Computed values

* B20 cobalt monosilicide(001) surface, 11.1-Å-thick slab: GGA-PBE mean distance to the nearest neighbour 2.313 Å, distance between the film's outermost nuclei 9.564 Å, shortest distance between two atoms 2.290 Å
* zinc-blende GaAs (space group F-43m), (110) surface, 22.4 Å film: GGA-PBE surface energy 0.57 J/m2; vs experiment: surface energy = 0.76 J/m² (single crystal, (110) face, double cantilever beam)
* Pt4S3Se3Te2 (space group Pm, monoclinic): r²SCAN (remark: doubtful: it includes the strain energy of another functional's geometry) formation energy -0.40 eV/atom
* Au2AgSn intermetallic (space group Cmcm, orthorhombic), (110)-oriented surface, 10.2-Å-thick slab: GGA-PBEsol mean distance to the nearest neighbour 2.849 Å, distance between the film's outermost nuclei 9.188 Å, shortest distance between two atoms 2.796 Å
* SiGe3 (space group P-4m2, tetragonal): GFN1-xTB (tight binding) volume 23.7 Å³/atom
* tantalum niobium carbide TaNb2C3 (space group Immm, orthorhombic), (010)-oriented surface, 6.7-Å-thick slab: GGA-PBEsol mean distance to the nearest neighbour 2.149 Å, distance between the film's outermost nuclei 4.595 Å, shortest distance between two atoms 2.072 Å
* aluminum indium oxide AlInO3 (space group C2/m, monoclinic): SevenNet-l3i5 (machine-learned potential) (remark: doubtful: the cell and its end members may not have kept one structure) energy of mixing from In2O3 and Al2O3 in the C2/m structure -13.00 meV/atom
* Cd2SSe (space group P-4m2, tetragonal): GGA-PBE volume 27.9 Å³/atom
* AgCu intermetallic (space group P4/nmm, tetragonal): rSCAN density of states within about 0.4 eV of the Fermi level 0.270 states/eV per atom
* Sn2CSi (space group P-4m2, tetragonal): r²SCAN density of states within about 0.4 eV of the Fermi level 0.091 states/eV per atom
* IrRh2 intermetallic (space group P-3m1, trigonal), -1.6% biaxial epitaxial strain on (0001), i.e. {111} referred to the cubic parent cell: BLYP density of states within about 0.4 eV of the Fermi level 1.250 states/eV per atom
* beta-Ge3N4 (space group P63/m), (0001) surface, 7.8 Å film: GGA-PBEsol (remark: doubtful: it includes the strain energy of another functional's geometry) surface energy 2.13 J/m2
* HfTiO4 (space group P21), (001) surface, 5.1 Å film: GGA-PBE (remark: doubtful: it includes the strain energy of another functional's geometry) surface energy 2.31 J/m2
* In6SbAs4P (space group Cm, monoclinic): BLYP+D3(BJ) volume 29.6 Å³/atom
* GeSb2S4 (space group R3m, rhombohedral), neutral missing sulfur atom (v_S) (site 2 of 4), relative to the pure elements, supercell of 28 atoms: SCAN (remark: doubtful: it includes the strain energy of another functional's geometry) formation energy 1.35 eV
* hafnium titanium vanadium nitride HfTiVN3 (space group P3m1, trigonal), neutral missing vanadium atom (Va_V), 24-atom simulation cell: LDA density of states within about 0.4 eV of the Fermi level 0.417 states/eV per atom
* InGaB2N4 (space group I-4, tetragonal), neutral missing boron atom (v_B) (site 2 of 2), 32-atom simulation cell: GGA-PBEsol (remark: doubtful) net spin moment of the cell 3 μB, largest spin moment on one atom 0.418 μB
* HfSiC2 (space group P3m1, trigonal), neutral missing carbon atom (v_C) (next to 1 Hf and 3 Si), 32-atom simulation cell: SCAN theoretical widest gap near the Fermi level 0.402 eV, theoretical gap between filled and empty levels 0.000 eV
* InGaSSe (space group R3m, rhombohedral): PET-OMAD-S+D3(BJ) (machine-learned potential) bulk modulus 34 GPa
* Sr2H3I (space group P-3m1), (11-20) surface, 10.6 Å film: LDA electron affinity 1.68 eV
* Ca2CuO3 (space group Immm), (001) surface, 6.0 Å film: optB88-vdW work function 2.79 eV
* ZrMo2O8 (space group P-3m1), sheet, 2 layers: MACE-MPA-0+D3(BJ) (machine-learned potential) cleavage energy 0.49 J/m2
* Al3InP2As2 (space group P1, triclinic): r²SCAN mean distance from Al to its 4 nearest neighbours 2.424 Å
* α-thorium silicate(110) surface, 5.0-Å-thick slab: r2SCAN+SOC electron affinity 2.71 eV
* Ru2CoSn (space group Fm-3m), neutral Co-on-Sn antisite, 32-atom cell: GGA-PBEsol (remark: doubtful) net spin moment of the cell 20.39 μB
* ZnSe (zinc selenide) (space group P4/nmm, tetragonal): PET-OMAD-S+D3(BJ) (machine-learned potential) volume 19.9 Å³/atom; vs experiment: ZnSe (F-43m): volume = 22.76 Å³/atom (diffraction)
* Zr3CN2 (space group P-3m1, trigonal): PET-OMAD-S (machine-learned potential) shear modulus (Hill average) 144.3 GPa, Young's modulus (Hill average) 357.9 GPa, elastic constant C11 413.0 GPa, elastic constant C12 127.3 GPa, elastic constant C13 150.4 GPa, elastic constant C33 380.8 GPa
* InGaAlAs3 (space group P3m1), neutral In-on-Al antisite, 24-atom cell, from the pure elements: AM05 (remark: doubtful: it includes the strain energy of another functional's geometry) formation energy 0.46 eV
* PbZnSSe(10-10) surface (space group P6_3mc, hexagonal), 10.2-Å-thick slab: HSE06@PBE ionization energy 5.73 eV
* hafnium zirconium nitride Hf3Zr2N5 (space group C2/m, monoclinic), neutral missing nitrogen atom (v_N) (site 1 of 3), relative to the pure elements, supercell of 30 atoms: GGA-PBEsol (remark: doubtful) formation energy 3.55 eV
* MoSeTe (space group Pnma, orthorhombic), nanosheet, 2-layer slab: r2SCAN+D3(BJ) electron affinity 3.91 eV
* strontium scandium ruthenium oxide Sr2ScRuO6 (space group R-3, rhombohedral): HSE03 largest spin moment on one atom 2.158 μB; vs experiment: Sr2ScRuO6 (P21/c): ordered moment = 1.97 μB (for Ru, 3 K, neutron powder diffraction)